Calculated properties

ZnGaAsS (R3m) was studied in sX-LDA, where its theoretical band gap equals 1.54 eV.

Within r2SCAN+D3(BJ)-ATM, MgMoF6 (C2/m) is found to have a theoretical band gap of 0.50 eV.

the (001) Ti5NbRu6 surface (#71) (13.0 Å thick film) was studied in HSE06 hybrid DFT, where its theoretical band gap equals 0.00 eV.

Within optB86b-vdW, the (100) Sn2HgBi2 surface (#127) (12.9 Å thick film) is found to have a theoretical band gap of 0.00 eV.

the (11-20) GaB3N3P surface (#156) (4.3 Å thick film) was studied in r2SCAN+rVV10, where its theoretical band gap equals 0.77 eV.

The (11-20) surface of NbCu2 (P6/mmm) (10.6 Å film) was studied in HISS, where its theoretical band gap equals 0.00 eV.

Within rMS-RPBEl, the (0001) NbRu3 surface (#194) (6.5 Å thick film) is found to have a theoretical band gap of 0.00 eV. As measured, bulk NbRu3 (phase not stated) has a band gap of 0 eV (a metal, no gap).

the (010) MgLa2IrO6 surface (#14) (11.2 Å thick film) was studied in HISS, where its theoretical band gap equals 2.41 eV.

Ba2SrAlO (#123) was studied in HISS, where its theoretical band gap equals 0.00 eV.

LiZn2GaSe4 (#121) was studied in HSE06 hybrid DFT, where its theoretical band gap equals 2.72 eV.

Within r2SCAN meta-GGA, the (001) RhSn4 surface (#142) (17.4 Å thick film) is found to have a theoretical band gap of 0.00 eV.

Li4Bi4Se3S (#8) was studied in r2SCAN meta-GGA, where its theoretical band gap equals 0.00 eV.

A (10-10)-oriented film of Zr3Ir2PdAl3 (~12 Å thick, indexed on the ordered crystal's axes) was studied in HSE06 hybrid DFT, where its theoretical band gap equals 0.00 eV.

Within PBEsol+DMFT, the (11-20) SrCoNi2 surface (#166) (4.0 Å thick film) is found to have a theoretical band gap of 0.00 eV.

the (11-20) Mg4RhAu2Ag surface (#166) (6.8 Å thick film) was studied in r2SCAN meta-GGA, where its theoretical band gap equals 0.00 eV.

Within HSE06 hybrid DFT, the (11-20) Nb3CrAl2C2 surface (#156) (6.1 Å thick film) is found to have a theoretical band gap of 0.00 eV.

Within DFT (PBEsol), Mg4Pt2GaGe (#187) is found to have a theoretical band gap of 0.00 eV.

Within HSE06 hybrid DFT, Ti5Ru (#194) is found to have a theoretical band gap of 0.00 eV.

silver(II) hexafluoroantimonate (#2) was studied in rVV10, where its theoretical band gap equals 0.00 eV.

the (100) CaTi2Ir2 surface (#139) (8.4 Å thick film) was studied in DFT (PBEsol), where its theoretical band gap equals 0.00 eV.

Within DFT-LDA, the (100) MgTaGe surface (#129) (11.9 Å thick film) is found to have a theoretical band gap of 0.00 eV.

Within MGGAC, Hf4CN3 (P-3m1) is found to have a theoretical band gap of 0.00 eV.

the (001) copper(II) hexafluorozirconate surface (#12) (12.4 Å thick film) was studied in HSE06 hybrid DFT, where its theoretical band gap equals 4.45 eV.

BaGaAlTe4 (#125) was studied in HSE06 hybrid DFT, where its theoretical band gap equals 1.76 eV.

TaTiV2Si2 (#99) was studied in LAK, where its theoretical band gap equals 0.00 eV.

A (110)-oriented film of Cs2LiFeCl6 (roughly 14 Å in thickness, outermost Cl sites occupied by F) was studied in HISS, where its theoretical band gap equals 3.82 eV.

The (11-20) surface of Mo3Ru2Ni (P-6m2) (8.2 Å film) was studied in HISS, where its theoretical band gap equals 0.00 eV.

Within HSE12, the (110) D03 Ta3W surface (9.2 Å thick film) is found to have a theoretical band gap of 0.00 eV.

A two-dimensional crystal of HfTaSe2Te2 (#10) (1 layer thick) was studied in HSE06+D3(BJ), where its theoretical band gap equals 0.00 eV.

the (010) CaH2F4 surface (#70) (7.5 Å thick film) was studied in HSE06 hybrid DFT, where its theoretical band gap equals 9.00 eV.

Within r2SCAN meta-GGA, the (11-20) ordered Mg0.25Zn0.75Te surface (#156) (4.3 Å thick film) is found to have a theoretical band gap of 3.27 eV. As measured, bulk Mg0.25Zn0.75Te (alloy, F-43m) has a band gap of 2.4 eV (UV-vis-NIR transmittance).

the (100) YCoGe2 surface (#63) (10.2 Å thick film) was studied in DFT (PBEsol), where its theoretical band gap equals 0.00 eV.